Calculations on orthorhombic hafnium zirconium titanium oxide (HfZrTi₂O₈) [C222] (-1% biaxial strain in the (100) plane) with r²SCAN yield a volume of 12.7 Å³ per atom. In experiments on unstrained ISSb (Pnma), the volume is 29.73 Å³/atom (diffraction). Calculations on orthorhombic ISSb [Pnma] (+2.25% uniaxial strain along [001]) with PET-OMAD-S+D3(BJ) (machine-learned potential) yield a volume of 26.6 Å³ per atom. Calculations on alpha-O₂Pt [P6₃mc] (-3% uniaxial strain along [1-100]) with PBE+D3(BJ) yield a volume of 11.9 Å³ per atom. Calculations on monoclinic Cd₃GeIn₂O₈ [Cm] (-0.5% biaxial strain in the (001) plane) with GGA-PBEsol yield a volume of 13.5 Å³ per atom.